{"formula": "BeCd4S5", "sg": "I-4", "case": "at 2 gigapascals", "xc": "optB88-vdW", "volume per atom [Å3/atom]": 22}
{"formula": "zinc molybdate", "sg": "P2_1/c", "case": "under biaxial strain of -1.5% in the (001) plane", "xc": "PET-OMAD-S (machine-learned potential)", "volume per atom [Å3/atom]": 26, "observed": "unstrained ZnMoO4 (P-1): volume = 14.27 Å³/atom (diffraction)"}
{"formula": "antiperovskite La3InO", "sg": "Pm-3m", "xc": "DFT (r2SCAN)", "volume per atom [Å3/atom]": 26}
{"formula": "Zr3SnO8", "sg": "P-43m", "xc": "r2SCAN-L", "volume per atom [Å3/atom]": 11}